First-principles data

Si5C2Ge3 (I-4m2), (100) surface, 7.2 Å film / PBEsol / density of states within about 0.2 eV of the Fermi energy: 0.198 states/eV per atom
Pb2Sn4Se3Te3 (P2/m), (110) surface, 3.8 Å film / r2SCAN (remark: doubtful: it includes the strain energy of another functional's geometry) / surface energy per unit area: 0.41 J/m^2
YMnAl, slab model of the (100) surface, ca. 10 Å thick, in the ordered crystal's own setting, outermost Al sites occupied by As / PBEsol (remark: doubtful) / density of states within about 0.2 eV of the Fermi energy: 1.019 states/eV per atom / spin polarisation near the Fermi level: -6.34 % / largest atomic spin magnetic moment: 3.116 Bohr magnetons
CaCu5-type LaNi5 (P6/mmm), neutral nickel vacancy defect (6-fold site), 36-atom supercell, La-rich conditions / PET-OMat-S (machine-learned potential) / E_f: 0.41 eV
cotunnite-type CaF2 (001) surface, 10.4-Å-thick slab / PBE0@PBE / calculated band-gap energy: 9.27 eV; vs experiment: bulk CaF2 (Fm-3m): band gap = 12.0 eV
monoclinic SnSi5Ge6 (Pm), neutral silicon on the germanium site (site 6 of 6), 24 atoms per supercell / r2SCAN / average outward breathing displacement of the defect's nearest neighbours: -0.029 Å / maximum displacement of a host atom from its unrelaxed position: 0.032 Å
orthorhombic Cd2ZnS2Se (100) surface (Imm2), 8.1-Å-thick slab / PBEsol+D3(BJ) (remark: doubtful: it includes the strain energy of another functional's geometry) / surface energy per unit area: 0.64 J/m^2
Ge4Si (C2/m), (100) surface, 11.5 Å film, hydrogen-capped / HSE06@PBE / conduction band minimum below the vacuum level: 3.33 eV